Formula; Space group; Case; Functional; Remark; Result; experiment
InBPAs; R3m; -; DFT-r2SCAN; -; "density 5.160 g/cm³; mean distance to the nearest neighbour 2.143 Å; lattice constant a 3.123 Å; lattice constant c 26.47 Å; mean distance from the In site to its 4 nearest neighbours 3.007 Å"; -
CrMoO6; P4mm; -; DFT-PBEsol; -; "density 3.769 g/cm³; mean distance to the nearest neighbour 1.710 Å; lattice constant a 5.062 Å; mean distance from the Cr site to its 5 nearest neighbours 1.739 Å"; -
InAlGaP3; Cm; -; DFT-PBE; -; "density 3.728 g/cm³; mean distance to the nearest neighbour 2.411 Å; lattice constant a 14.80 Å; lattice constant b 3.987 Å; lattice constant c 9.552 Å; β of the conventional cell 105.8 °"; -
ZnAl2SiO6; P-3m1; -; PBE+D3(BJ); -; "density 3.926 g/cm³; mean distance to the nearest neighbour 1.812 Å; lattice constant a 2.912 Å; lattice constant c 14.02 Å; mean distance from the Si site to its 6 nearest neighbours 1.884 Å"; -
Ni2CuSb; Fm-3m; -; DFT-PBE; -; "density 9.322 g/cm³; mean distance to the nearest neighbour 2.597 Å; lattice constant a 5.997 Å; mean distance from the Cu site to its 8 nearest neighbours 2.597 Å"; -
Cd2SnSe2Te; Imm2; -; DFT-PBEsol; -; "density 6.931 g/cm³; mean distance to the nearest neighbour 2.872 Å; lattice constant a 4.156 Å; lattice constant b 5.855 Å; lattice constant c 12.39 Å; mean distance from the Cd site to its 6 nearest neighbours 2.911 Å"; -
GeSc2TiO6; R3; -; DFT (LDA); -; "density 4.468 g/cm³; mean distance to the nearest neighbour 1.984 Å; lattice constant a 5.242 Å; lattice constant c 14.36 Å; mean distance from the Ge site to its 6 nearest neighbours 2.328 Å"; -
La2YScO6; P3m1; -; DFT-PBE; -; "density 5.800 g/cm³; mean distance to the nearest neighbour 2.294 Å; lattice constant a 3.777 Å; lattice constant c 11.76 Å; mean distance from the Sc site to its 4 nearest neighbours 2.173 Å"; -
Nowotny–Juza lithium zinc nitride; -; -; DFT (LDA); -; "density 5.199 g/cm³; mean distance to the nearest neighbour 2.077 Å; lattice constant a 4.796 Å; mean distance from the N site to its 8 nearest neighbours 2.077 Å"; density = 4.61 g/cm³ (antifluorite type), a = 4.877 Å (fluorite type)
cesium silver antimony chloride double perovskite; -; -; DFT-PBEsol; -; "density 3.988 g/cm³; mean distance to the nearest neighbour 2.859 Å; lattice constant a 10.57 Å; mean distance from the Sb site to its 6 nearest neighbours 2.639 Å"; a = 10.701 Å (powder X-ray diffraction)
IrAgCd4Al2; R3m; at 20 GPa; DFT-PBEsol; -; "density 10.90 g/cm³; mean distance to the nearest neighbour 2.664 Å; shortest distance from Ag to its first shell of neighbours 2.696 Å; longest distance from Ag to its first shell of neighbours 2.759 Å; change in volume -20.72 %"; -
MnAu; Pm-3m; -; DFT-PBEsol; not the ground state; "density 13.31 g/cm³; mean distance to the nearest neighbour 2.733 Å; lattice constant a 3.155 Å; mean distance from the Au site to its 8 nearest neighbours 2.733 Å"; a = 3.255 Å (β, CsCl type)